DFT results

compound; space group; system; theory; remark; calculated lowest direct bandgap [eV]; experiment
wurtzite ZnSe; P63mc; (10-10) surface, 7.0 Å film; HSE06+D3(BJ); -; 2.853; bulk ZnSe (wurtzite, P63mc): band gap 2.8 eV
2H ε-GaSe; -; 2D sheet, 2 monolayers; r²SCAN+D3(BJ); -; 1.993; bulk GaSe (2H epsilon layered hexagonal, P-6m2): smallest direct gap 2.02 eV (300 K, optical absorption)
AlGa₂As₃; Cmc2₁; (010) face, 6.9 Å thick layer; HSE06@PBE; -; 2.113; -
InAl₂P₂As; P3m1; (11-20) face, 8.0 Å thick layer; GGA-PBE; -; 1.444; -
Sn₂SSe; Pmn2₁; (100) face, 4.1 Å thick layer; HSE06@PBE; -; 1.565; -
HfSiC₂; P3m1; -; GLLB-SC; -; 2.523; -
SnS₂; Fd-3m; (001) face, 5.2 Å thick layer; HSE06@PBE; -; 2.235; bulk SnS2 (P-3m1): smallest direct gap 2.88 eV (optical measurement)
SiO2; -; (001) film, about 9 Å thick; r²SCAN; -; 4.261; -
GeBrI; P3m1; 2D sheet, 2 monolayers; r²SCAN; -; 2.509; -
corundum-type In2O3; R-3c; (10-11) surface, 9.2 Å film; HSEsol; -; 2.149; bulk In2O3 (Ia-3): optical gap 3.7 eV (roughly, the onset of strong absorption, above a weak onset, at an unstated temperature)
cubic SrF₂; Fm-3m; (311) face, 5.3 Å thick layer; HSE06@PBE; -; 6.755; -
Nowotny–Juza LiZnN; -; (110) face, 5.2 Å thick layer; PBE+D3(BJ); -; 0.739; bulk LiZnN (F-43m): band gap 1.98 eV (photoacoustic spectroscopy)
SnGeSb₄Te₈; P2/m; -; HSE06@PBE; doubtful: the step to a band edge, which was taken from another method's bands, may not hold here; 0.421; -
Sb₄SeS₅; Cm; -; PBE+D3(BJ); -; 0.205; -
hawleyite (CdS); -; (110) face, 10.3 Å thick layer; HSE06@PBE; -; 2.468; bulk CdS (sphalerite, F-43m): band gap 2.42 eV (298 K)
Zn₃S₂Se; Imm2; (100) face, 3.9 Å thick layer; PBE0@PBE; -; 4.596; -
CdHfO₃; R3c; (11-20) face, 8.3 Å thick layer; GGA-PBEsol; -; 2.201; -
Si₃C₂Ge; C222₁; (110) face, 13.6 Å thick layer; HSE06@PBE; -; 1.236; -
orthorhombic CaTiO3; Pnma; (001) surface, 10.7 Å film; HSE; -; 4.312; bulk CaTiO3 (orthorhombic perovskite, Pnma): smallest direct gap 3.5 eV (Gamma-Gamma, approximate)
GaAlSb₂; R3m; -; HSE06@PBE; -; 0.891; -
InGa₂Al₂As₅; Cm; (010) face, 8.2 Å thick layer; PBE+D3; -; 1.323; -
BeZn₂SSe₂; P3m1; (11-20) face, 7.6 Å thick layer; r²SCAN+D4; -; 3.038; -
1T-SnSe2; P-3m1; sheet, 3 layers; HSEsol; -; 1.541; bulk SnSe2 (CdI2 type, P-3m1): smallest direct gap 1.62 eV (single crystal, 300 K, forbidden direct transitions, optical absorption edge)
InGa₂Sb₃; Imm2; (010) face, 20.2 Å thick layer; PBE+D3(BJ); -; 0.250; -